compound	space group	case	functional	remark	volume per atom [Å³ per atom]	measured
Ca2MgRhO6	R-3	-	DFT-r2SCAN	not the ground state	11.4	-
hexagonal Ga₂Al₂BaO₇	P6₃/m	P = 4.5 GPa	MACE-MPA-0 (machine-learned potential)	-	12.3	-
cubic Pb₃Ca	Pm3̄m	(001) plane strained biaxially by -2%	PET-OMat-S (machine-learned potential)	-	30.3	unstrained Pb3Ca (Pm-3m): volume = 29.25 Å³/atom (diffraction)
rhombohedral V₂Ti₂C₃N	R3̄m	-	vdW-DF2	-	9.9	-
cubic BiTiBaNaO₆	F4̄3m	-	SevenNet-0+D3(BJ) (machine-learned potential)	-	13.6	-
tetragonal Cu₂ScGeP	I4mm	-	DFT-r2SCAN	-	14.9	-
orthorhombic GeHfO₄	Amm2	-	MACE-MPA-0 (machine-learned potential)	-	23.4	GeHfO4 (I41/a): volume = 10.34 Å³/atom (diffraction)
monoclinic Nb₃Ta₅N₆	C2/m	-	r2SCAN+SOC	-	11.8	-
rhombohedral ScAuO₂	R3̄m	-	r2SCAN+D3(BJ)	-	13.6	-
tetragonal NbTiSb	P4/nmm	-	DFT-HSE06	-	18.3	-
orthorhombic AgYBaSe₃	Cmcm	(001) plane strained biaxially by +1%	MACE-MPA-0 (machine-learned potential)	-	28.0	unstrained AgYBaSe3 (Cmcm): volume = 26.36 Å³/atom (diffraction)
orthorhombic Al₂NiCo	Pmma	-	DFT-PBEsol	-	11.5	-
hcp Ni	P63/mmc	-	DFT-PBEsol	-	10.4	Ni (Fm-3m): volume = 10.94 Å³/atom (293 K, diffraction)
monoclinic AuAgK₂O₂	C2/m	-	DFT-PBEsol	-	25.7	-
BSiSbN4	R3	-	N12	-	14.3	-
Rb2MgHgF6	Fm-3m	-	PBEsol+D3	-	15.6	-
AlNbRu4Co2	Pmm2	-	DFT-r2SCAN	-	13.2	-
SrAg2Te2	I4/mmm	-	MACE-MPA-0 (machine-learned potential)	-	28.7	-
orthorhombic CuLa₃	Pnma	(001) plane strained biaxially by -0.75%	PET-MAD-S 1.6 (machine-learned potential)	-	29.9	-
VIr5	Cmmm	-	DFT-PBEsol	-	13.8	-
tetragonal NiLuP₂	P4/nmm	-	DFT-r2SCAN	-	15.5	-
hexagonal Mn₃Ge	P6₃/mmc	P = 4 GPa	PET-OMat-S (machine-learned potential)	-	11.4	-
trigonal CuSrTeO₆	P3̄1c	(0001) plane strained biaxially by +1.6%	DFT-r2SCAN	-	13.8	-
monoclinic magnesium orthosilicate (Mg₂SiO₄)	C2/m	-	TPSS	-	9.2	Mg2SiO4 (Pnma): volume = 10.33 Å³/atom (298 K, diffraction)
LiCuIn2Se4	I-42m	-	MACE-MPA-0 (machine-learned potential)	-	26.0	-
orthorhombic FeLuSi	Pnma	-	DFT-PBEsol	-	15.3	-
Cu2CdSnSTe3	Cm	-	DFT-PBEsol	-	27.1	-
orthorhombic HgZn₂Co₃Zr₃	Amm2	(001) plane strained biaxially by -4.5%	DFT-r2SCAN	doubtful	15.5	-
Hf2W7	P-3m1	-2% biaxial strain in the (0001) plane	PET-OMAD-S (machine-learned potential)	-	16.2	-
tetragonal ZnTiMg	P4/nmm	-	r2SCAN+rVV10	-	17.3	-
trigonal CdHgMg₂Se₄	P3m1	-	DFT-r2SCAN	-	27.7	-
tetragonal Na₂CsAsSe₄	I4̄2m	-	DFT-r2SCAN	-	32.3	-